An I_S center in orthorhombic SiS2 (1 in 24) was studied in r2SCAN+D3(BJ)-ATM, where its calculated width of the largest electronic gap close to EF equals 2.161 eV and its calculated HOMO-LUMO gap equals 0.544 eV.
Within r2SCAN+D3(BJ), Rb substituting for Ba (11-fold site) in Ba2SiSe4 (P21/m) (6.25% Rb) is found to have a calculated width of the largest electronic gap close to EF of 2.688 eV and a calculated HOMO-LUMO gap of 0.000 eV.
Within HSE06, a neutral S_Hg center (next to 2 Cl) in Hg2K2SO3Cl4 (P2_1/m) (24-atom cell) is found to have a calculated width of the largest electronic gap close to EF of 1.175 eV, a calculated HOMO-LUMO gap of 1.175 eV, a net spin magnetisation per cell of 2 μ_B and a largest on-site spin moment of 0.857 μ_B.
Within HSE06, a Ti_Al center in AlCuCl4 (I-4) (1 in 5) (remark: doubtful) is found to have a calculated width of the largest electronic gap close to EF of 2.555 eV. Measurements on undoped AlCuCl4 (P-42c) find an optical gap of 4.39 eV (powder, diffuse reflectance).
Within PBEsol, Mg2Zn3S4Se (I-4m2) is found to have a calculated width of the largest electronic gap close to EF of 2.297 eV and a calculated HOMO-LUMO gap of 2.297 eV.
Within r2SCAN, a neutral V_As center (site 3 of 6) in Al6GaAs6Sb (Cm) (42-atom cell) is found to have a calculated width of the largest electronic gap close to EF of 0.239 eV and a calculated HOMO-LUMO gap of 0.000 eV.
ordered Cd0.25Zn0.75O (I-42m) was studied in r2SCAN, where its calculated width of the largest electronic gap close to EF equals 0.707 eV and its calculated HOMO-LUMO gap equals 0.707 eV. Experiment gives Cd0.25Zn0.75O (alloy, P63mc) a band gap of 2.46 eV (film, near-band-edge luminescence).
Within r2SCAN, a neutral V_Cl center (next to 1 Cd and 2 Mg) in a sheet of Cd2MgCl6 (27-atom cell) is found to have a calculated width of the largest electronic gap close to EF of 2.758 eV and a calculated HOMO-LUMO gap of 1.065 eV.
A neutral V_Cd center (site 2 of 2) in Cd4BeTe5 (Imm2) (30-atom cell) was studied in r2SCAN+rVV10, where its calculated width of the largest electronic gap close to EF equals 1.504 eV and its calculated HOMO-LUMO gap equals 0.000 eV.
Within B1WC, a Hg_Zn center in ZnFr2Se2 (Ibam) (1 in 6) is found to have a calculated width of the largest electronic gap close to EF of 2.448 eV and a calculated HOMO-LUMO gap of 2.448 eV.
Within HSE06, ordered Cd0.75Hg0.25Te (I-42m) is found to have a calculated width of the largest electronic gap close to EF of 1.083 eV and a calculated HOMO-LUMO gap of 1.083 eV. As measured, Cd0.75Hg0.25Te (alloy, F-43m) has an optical gap of 1.03 eV (film, electrodeposited, annealed at 300 C, optical absorption).
Within DD-RSH-CAM, a neutral V_Be center (site 2 of 4) in ordered BeCd0.25Zn0.75Te2 (P3m1) (48-atom cell) (remark: doubtful: the moment doesn't fit the electron count, so bands are partly filled on this k-mesh) is found to have a calculated width of the largest electronic gap close to EF of 1.687 eV, a calculated HOMO-LUMO gap of 0.000 eV, a net spin magnetisation per cell of 1 μ_B and a largest on-site spin moment of 0.236 μ_B.